When a neutral zirconium monovacancy in a sheet of HfZrS₂Te₂ (36-atom cell) is calculated with DFT-HSE06 (remark: doubtful), the conduction band minimum below the vacuum level is 5.61 eV.
When a nanosheet of BiSb₅SeTe₈ [Cm] (2 layers) is calculated with mBEEF (remark: doubtful), the conduction band minimum below the vacuum level is 4.50 eV.
When a nanosheet of ScOCl [Pmmn] (3 layers) is calculated with r²SCAN+D3(BJ), the conduction band minimum below the vacuum level is 3.89 eV.
We ran LDA+SOC on a nanosheet of As [P3̄m1] (1 layer) and found that its conduction band minimum below the vacuum level is 4.10 eV.
We ran TASK on a nanosheet of SbAsTe₃ [Pnma] (1 layer) and found that its conduction band minimum below the vacuum level is 3.65 eV.
When phosphorus substituting for sulfur (next to 1 Hf and 2 Sn) in a sheet of HfSnS₄ (12.5% P) is calculated with LAK (remark: doubtful), the conduction band minimum below the vacuum level is 5.70 eV.
We ran DFT-HSE06 on a CrAlF₆(112̄0) slab [R3̄] (5.0 Å film) and found that its conduction band minimum below the vacuum level is 5.78 eV.
When the (010) surface of RbK2Cl3 [Immm] (6.4 Å film) is calculated with TPSS, the conduction band minimum below the vacuum level is 0.98 eV.
When an ordered Cd₀.₄Zn₀.₆S(100) slab [C2] (17.6 Å film) is calculated with vdW-DF3-opt2, the conduction band minimum below the vacuum level is 4.85 eV.
When a NaSnF₂Br(010) slab [P2₁/m] (6.1 Å film) is calculated with DFT (LDA), the conduction band minimum below the vacuum level is 2.30 eV.
We ran BEEF-vdW on a CdHgSeTe(112̄0) slab [R3m] (8.9 Å film) and found that its conduction band minimum below the vacuum level is 4.65 eV.
We ran vdW-DF2 on the (11-20) surface of K6O2Se [P-31m] (13.8 Å film) and found that its conduction band minimum below the vacuum level is 2.11 eV.
We ran DFT-HSE06 on a CdO(101̄1) slab [P6₃/mmc] (8.2 Å film) and found that its conduction band minimum below the vacuum level is 5.16 eV.
When a GeS(112̄0) slab [R3m] (5.6 Å film) is calculated with DFT (LDA), the conduction band minimum below the vacuum level is 4.18 eV. Experimentally, GeS (Pnma) has an electron affinity of 4.11 eV (photoemission ionisation energy minus band gap).
When a sheet of Mo2SSe2Te is calculated with mTASK (remark: doubtful), the conduction band minimum below the vacuum level is 3.24 eV.
We ran N12 on a LaTl₅Te₄(010) slab [C2/m] (9.2 Å film) and found that its conduction band minimum below the vacuum level is 2.99 eV.
We ran DFT (LDA) on a sheet of YHBrI [P63mc] (3 layers) (remark: doubtful) and found that its conduction band minimum below the vacuum level is 2.95 eV.
When a SrCuMnTe₃(010) slab [P2₁/m] (4.1 Å film) is calculated with DFT-PBEsol, the conduction band minimum below the vacuum level is 4.82 eV.
When a nanosheet of InSbSe [Cm] (2 layers) is calculated with HSE03 (remark: doubtful), the conduction band minimum below the vacuum level is 3.63 eV.
When an Y₄N₂STe₂(010) slab [C2/m] (7.9 Å film) is calculated with DFT-r2SCAN, the conduction band minimum below the vacuum level is 2.77 eV.
When a USeTe(110) slab [Pnma] (3.7 Å film) is calculated with PBEsol+SOC, the conduction band minimum below the vacuum level is 4.64 eV.
When the (11-20) surface of RbLiHgF6 [P312] (5.4 Å film) is calculated with DFT-r2SCAN, the conduction band minimum below the vacuum level is 7.30 eV.
We ran DFT-HSE06 on a KHfO₃(001) slab [C2/c] (8.3 Å film) and found that its conduction band minimum below the vacuum level is 1.86 eV.
We ran SCAN+rVV10 on the (100) surface of KNaCdSnS4 [I-4] (17.4 Å film) and found that its conduction band minimum below the vacuum level is 3.98 eV.
When a Sr₅O₄(001) slab [I4/m] (10.4 Å film) is calculated with DFT-r2SCAN, the conduction band minimum below the vacuum level is 1.82 eV.
When a Zn₂In₂O₅(112̄0) slab [R3m] (3.4 Å film) is calculated with N12, the conduction band minimum below the vacuum level is 4.38 eV.
We ran WC on the (100) surface of MgZn2Te3 [I-4m2] (8.7 Å film) and found that its conduction band minimum below the vacuum level is 3.54 eV.
When a NaO₄I(001) slab [C2/c] (11.7 Å film) is calculated with DFT-r2SCAN, the conduction band minimum below the vacuum level is 5.86 eV.
When a ZnSnF₆(101̄0) slab [R3̄] (6.0 Å film) is calculated with DFT-PBEsol, the conduction band minimum below the vacuum level is 6.14 eV.
When a (110) slab of ZrO₂ (about 7 Å thick, with S for the outermost O) is calculated with DFT-PBEsol, the conduction band minimum below the vacuum level is 4.11 eV.
When a nanosheet of PbClI [P3m1] (2 layers) is calculated with HSE12 (remark: doubtful), the conduction band minimum below the vacuum level is 3.50 eV.
When S substituting for Te in a sheet of ScTeI (1 in 12) is calculated with DFT-PBEsol (remark: doubtful), the conduction band minimum below the vacuum level is 4.51 eV.